First-principles data

Q: What does r2SCAN+rVV10 give for Ge4Te3Se [P2/c]?
A: The ΔE_f is -0.05 eV per atom.

Task: estimate the r2SCAN+rVV10 result for rhombohedral CdInSbTe [R3m].
Answer: ΔE_f -0.34 eV per atom

Q: What does r2SCAN+rVV10 give for orthorhombic Ca2Zn3Ga5 [Ibam]?
A: The ΔE_f is -0.42 eV per atom.

Q: What does r2SCAN+rVV10 give for Mg2SnSe4 [Pnma]?
A: The ΔE_f is -1.02 eV per atom.

Task: estimate the r2SCAN+rVV10 result for monoclinic MnTiSe5 [P21/m].
Answer: ΔE_f -0.85 eV per atom

Task: estimate the r2SCAN result for orthorhombic PdGe.
Answer: ΔE_f -0.42 eV per atom

Task: estimate the r2SCAN+rVV10 result for NaTaSe2 [P63/mmc].
Answer: ΔE_f -1.11 eV per atom

Task: estimate the r2SCAN result for NbRh4In3 [I4/mmm].
Answer: ΔE_f -0.53 eV per atom

Q: What does r2SCAN+rVV10 give for Na12Cd7In [Cm]?
A: The ΔE_f is -0.05 eV per atom.

Task: estimate the r2SCAN+rVV10 result for orthorhombic SrCuScTe3 [Cmcm].
Answer: ΔE_f -1.31 eV per atom

Q: What does HSE06 give for Sr23SnNb4O32 [Cm]?
A: The ΔE_f is -2.72 eV per atom.

Task: estimate the r2SCAN result for rhombohedral RbPrO2 [R-3m].
Answer: ΔE_f -2.74 eV per atom

Task: estimate the r2SCAN result for Hf3Zn11 [Cmmm].
Answer: ΔE_f -0.19 eV per atom

Task: estimate the r2SCAN result for monoclinic HfGe2O6 [C2/c].
Answer: ΔE_f -2.43 eV per atom

Q: What does r2SCAN give for cubic La4As3 [I-43d]?
A: The ΔE_f is -1.53 eV per atom.

Q: What does r2SCAN+D4 give for monoclinic TaS5 [P21/m]?
A: The ΔE_f is -0.54 eV per atom.

Q: What does r2SCAN give for Zr2GeAs3 [P-4m2]?
A: The ΔE_f is -0.89 eV per atom.

Q: What does r2SCAN give for c-BN?
A: The ΔE_f is -1.30 eV per atom.
In experiments on BN (F-43m), the formation enthalpy is -1.383 eV/atom (cubic (c-BN), 298 K, fluorine combustion calorimetry).

Q: What does r2SCANh give for hexagonal Ba3PbSn12O16 [P-6]?
A: The ΔE_f is -1.70 eV per atom.

Q: What does r2SCAN give for orthorhombic YCoC2 [Amm2]?
A: The ΔE_f is -0.38 eV per atom.

Q: What does r2SCANh give for triclinic Bi17In6AsO36 [P1]?
A: The ΔE_f is -1.33 eV per atom.

Q: What does r2SCAN give for wolframite-type ZnWO4?
A: The ΔE_f is -2.14 eV per atom.
When ZnWO4 (P2/c) is measured, the formation enthalpy is -294.6 kcal/mol (sanmartinite, 298 K).

Task: estimate the r2SCAN+D4 result for orthorhombic Ge2Te [Cmcm].
Answer: ΔE_f 0.00 eV per atom

Task: estimate the HSE06+D3 result for CuHg2InSe4 [Cm].
Answer: ΔE_f -0.38 eV per atom

Task: estimate the r2SCANh result for Sr16ScRh7Ta8O48 [I4/m].
Answer: ΔE_f -2.87 eV per atom

Task: estimate the r2SCAN result for tetragonal TiTe4 [P4/mcc].
Answer: ΔE_f -0.46 eV per atom

Task: estimate the r2SCAN+rVV10 result for rhombohedral Bi3InO6 [R-3].
Answer: ΔE_f -1.42 eV per atom

Q: What does r2SCAN give for hexagonal Ni2ZrGe [P63/mmc]?
A: The ΔE_f is -0.64 eV per atom.

Q: What does r2SCAN give for trigonal Ti16H [P-3m1] (spin-paired calculation)?
A: The ΔE_f is -0.02 eV per atom.

Q: What does r2SCAN+U give for tetragonal KBrF4 [I4/mcm]?
A: The ΔE_f is -1.76 eV per atom.
In the lab, KBrF4 (I4/mcm) shows a formation enthalpy of -967.4 kJ/mol (quoted from Shagalov's 2010 dissertation).

Q: What does r2SCAN+rVV10 give for trigonal La2YO3 [P-3m1]?
A: The ΔE_f is -3.16 eV per atom.

Q: What does r2SCANh give for monoclinic Ba3In4Bi4 [C2/m]?
A: The ΔE_f is -0.69 eV per atom.